First-principles data

CdI2-type vanadous chloride by r²SCAN+D3 → formation energy -1.7 eV/atom; vs experimental value: formation enthalpy -452 kJ/mol (298 K)
Li2ZnSnSe4 [Pc] by HSE06 → calculated least direct gap 2.61 eV; vs experimental value: band gap 1.87 eV (monoclinic)
sodium trifluoromanganate (NaMnF₃) [Pnma, no. 62] by r²SCAN+U → volume 13 Å³/atom; vs experimental value: volume 12.76 Å³/atom (diffraction)
Tl₄PbTe₃ [I4/mcm, no. 140] by BEEF-vdW → formation energy -0.4 eV/atom
olivine-type Mg₂GeSe₄ by RPBE → formation energy -0.8 eV/atom
La4Cu6MnS10 [P-1] by BLYP → volume 21 Å³/atom; vs experimental value: volume 19.36 Å³/atom (diffraction)
zinc telluride (ZnTe) by RPBE → longitudinal speed of sound 3.56 km/s, transverse speed of sound 2.02 km/s, Debye temperature 212 K; vs experimental value: longitudinal speed of sound 3.8 km/s (298 K), Debye temperature 225 K (cubic, single crystal)
cubic dimagnesium germanide, geometry: r2SCAN by r²SCAN's gap plus its shift to 300 K, by r²SCAN's harmonic phonons, and in part a learned potential's expansion of a structure that it relaxed and DFT didn't → calculated band gap 0.4 eV; vs experimental value: band gap 0.57 eV (0 K, indirect)
bismuth tellurium iodide (BiTeI) [P3m1, no. 156] by MS2 → formation energy -0.3 eV/atom; vs experimental value: formation enthalpy -82.58 kJ/mol (298 K, EMF data of Aliev and Babanly 2008)
Cs2HgSn3Se8 [P212121] by B3LYP (remark: it relaxed far from the starting structure) → formation energy -0.7 eV/atom
disilver chromate (Ag₂CrO₄) [Pnma, no. 62] by PBE → formation energy -1.1 eV/atom; vs experimental value: formation enthalpy -712.1 kJ/mol (298 K)
rock-salt lanthanum monosulphide by r²SCAN+rVV10 → lattice constant a 5.866 Å; vs experimental value: a = 5.788 Å (diffraction)
L12 FePd₃ by LDA → volume 14 Å³/atom
lorándite TlAsS₂ by PBE0 → lattice constant a 6.308 Å, lattice constant b 11.510 Å, lattice constant c 12.893 Å, cell angle β 104.96 degrees
pyrophanite (manganese metatitanate) [R-3, no. 148] by BLYP → highest phonon at Γ with LO-TO splitting 645 cm⁻¹
skutterudite cobalt triarsenide [Im-3, no. 204] by PBE0 → bulk modulus 126 GPa; vs experimental value: bulk modulus 101 GPa (skutterudite)
Heusler Mn₂VAl by r²SCAN+D3 → lattice constant a 6.014 Å; vs experimental value: a = 5.897 Å
rock-salt RbBr [Fm-3m] by AM05 → volume 42 Å³/atom; vs experimental value: volume 40.65 Å³/atom (diffraction)
tetragonal ADA (monoammonium arsenate) by RPBE → calculated least direct gap 4.22 eV
EuGa₂Se₄ [Fddd, no. 70], geometry from r2SCAN plus rVV10 nonlocal correlation by PBE0 → calculated band gap 2.8 eV
C15 ScAl2 [Fd-3m] by BEEF-vdW → volume 18 Å³/atom
SrMn₂As₂ [P-3m1, no. 164] by optB86b-vdW → formation energy -0.6 eV/atom
AgBiP2Se6 [R-3] by B3LYP (remark: it relaxed far from the starting structure) → volume 48 Å³/atom; vs experimental value: volume 25.30 Å³/atom (293 K, diffraction)
orthorhombic diarsenic pentoxide by B3LYP → volume 13 Å³/atom; vs experimental value: volume 12.07 Å³/atom (diffraction)